Computed values

Zr₃S₄Te₂ (P3̄m1)
functional: r2SCAN+rVV10
mean atomic volume: 25.5 Å3/atom

Cu₂CdSnSSe₃ (Cm), +2% uniaxial strain along [010]
functional: HSE
theoretical smallest direct gap: 0.774 eV
E(ε) − E(0): 2.025 meV per atom
tension-positive uniaxial stress: 1.371 GPa

α′-Ag₃In (Pm3̄m), +5.4% shear strain between [110] and [001]
functional: PET-MAD-S 1.6 (machine-learned potential)
lowest q = 0 optical phonon frequency ν_opt (minus sign if imaginary): 87.43 cm-1

MgSnCl₆ (R3̄)
functional: MACE-MPA-0 (machine-learned potential)
lowest q = 0 optical phonon frequency ν_opt (minus sign if imaginary): 83.62 cm-1

Pt₂Pd₂Mg (Immm)
functional: PET-OMat-S (machine-learned potential)
lowest q = 0 optical phonon frequency ν_opt (minus sign if imaginary): 63.61 cm-1

Sn₃NbGa₂N₂ (P3m1)
functional: AM05
DOS within ~0.2 eV of EF: 0.431 states/eV per atom

Sc2In2AlN5 (R3m)
functional: MACE-MPA-0 (machine-learned potential)
Voigt–Reuss–Hill shear modulus: 103.8 GPa
E_Hill: 263.3 GPa
elastic constant C11: 368.5 GPa
elastic constant C12: 138.7 GPa
elastic constant C13: 92.36 GPa
elastic constant C33: 330.0 GPa

FeMnNi (I4mm)
functional: GGA-PBEsol
remark: doubtful
bulk modulus: 219 GPa

CaAl2S4 (R-3m), +3% shear strain between [1-100] and [0001]
functional: DD-PBE0
theoretical band gap: 3.28 eV
expt.: CaAl2S4 (Fddd): optical gap 4.83 eV (at 13 K, by optical absorption, on a single crystal)

MgRh₂Si (P4/mmm)
functional: r²SCAN
mean atomic volume: 13.6 Å3/atom

Mg₂Zn₂SSe₃ (P3m1), -2% uniaxial strain along [11-20]
functional: r2SCAN+D3(BJ)-ATM
mean atomic volume: 23.2 Å3/atom

InGa₆P₅As₂ (R3m)
functional: r²SCAN
theoretical band gap: 0.86 eV

Ga4NPAs2 (Amm2)
functional: vdW-DF
remark: doubtful: it includes the strain energy of another functional's geometry
formation energy per atom: -0.18 eV per atom

NiAgAl₂ (Fm3̄m)
functional: PET-OMat-S (machine-learned potential)
longitudinal sound speed in the polycrystalline material: 5.189 km s⁻¹
polycrystalline transverse sound velocity: 2.329 km s⁻¹
Debye temperature ΘD from the average sound velocity: 323.7 K

Al₄P₃Sb (Amm2), -3.6% uniaxial strain along [100]
functional: GGA-PBEsol
mean atomic volume: 22.1 Å3/atom

RuPt₂Al₄ (R3̄m), +1% uniaxial strain along [0001]
functional: r²SCAN
lowest q = 0 optical phonon frequency ν_opt (minus sign if imaginary): 96.31 cm-1

ZrNi₅ (Cmmm), on the lattice of TiNi5
functional: MACE-MPA-0 (machine-learned potential)
remark: without LO-TO splitting
maximum zone-center phonon frequency (no LO-TO splitting): 284 cm-1

Pb₂Sn₄Se₅Te (P3m1)
functional: MACE-MPA-0 (machine-learned potential)
Voigt–Reuss–Hill shear modulus: 19.14 GPa
E_Hill: 49.81 GPa
elastic constant C11: 68.81 GPa
elastic constant C12: 25.60 GPa
elastic constant C13: 33.83 GPa
elastic constant C33: 52.58 GPa

TaNbMo₂ (Fm3̄m)
functional: PBEsol+DMFT
largest long-lived d-shell local moment in the paramagnetic state: 0.069 μ_B
maximum equal-time d-shell moment: 1.742 μ_B
quasiparticle mass enhancement factor m*/mb: 1.077

Y₃GaAlN₅ (I4mm)
functional: HSE
theoretical band gap: 1.05 eV

Cu₅Ag₃ (Amm2)
functional: HSE
DOS within ~0.2 eV of EF: 0.246 states/eV per atom

MgGeAsP (I2₁2₁2₁)
functional: r²SCAN
remark: without LO-TO splitting
maximum zone-center phonon frequency (no LO-TO splitting): 366 cm-1

BaNi2Ti2O7 (I4/mmm)
functional: HSE
remark: not the ground state
mean atomic volume: 11.1 Å3/atom

GaBr2I (P-1), at 4 GPa
functional: r2SCAN+D3(BJ)
lowest q = 0 optical phonon frequency ν_opt (minus sign if imaginary): 43.85 cm-1

CuC2N3 (Cmcm), +2% biaxial strain in the (001) plane, other dimensions held
functional: LDA
theoretical smallest direct gap: 2.640 eV

Mg₂ScAg (F4̄3m)
functional: MACE-MPA-0 (machine-learned potential)
remark: without LO-TO splitting
maximum zone-center phonon frequency (no LO-TO splitting): 247 cm-1

MgCuAgSiSe₄ (I4̄)
functional: GGA-PBEsol
longitudinal sound speed in the polycrystalline material: 4.239 km s⁻¹
polycrystalline transverse sound velocity: 1.976 km s⁻¹
Debye temperature ΘD from the average sound velocity: 233.1 K

Ge₂SnS₂Te (Cm)
functional: GGA-PBEsol
a: 6.919 Å
lattice parameter b: 3.989 Å
lattice constant c: 10.01 Å
mass density: 5.480 g/cc
mean nearest-neighbour distance: 2.706 Å
mean separation ⟨d⟩ between tellurium and its 3 closest neighbors: 2.811 Å

NbNiSn (F4̄3m), at 1.5 GPa
functional: HSE
mean atomic volume: 17.4 Å3/atom

HfTi₂Ga (Pmmm)
functional: PET-MAD-S 1.6 (machine-learned potential)
remark: without LO-TO splitting
maximum zone-center phonon frequency (no LO-TO splitting): 236 cm-1

chalcopyrite ZnSiP2 (I-42d)
functional: HSE
theoretical band gap: 2.02 eV
expt.: band gap 2.07 eV (chalcopyrite, 298 K, pseudodirect, possibly indirect)

LaPtZn2 (R3m)
functional: vdW-DF-C09
DOS within ~0.2 eV of EF: 0.590 states/eV per atom
mean carrier speed at the Fermi energy: 4.963 10⁵ m/s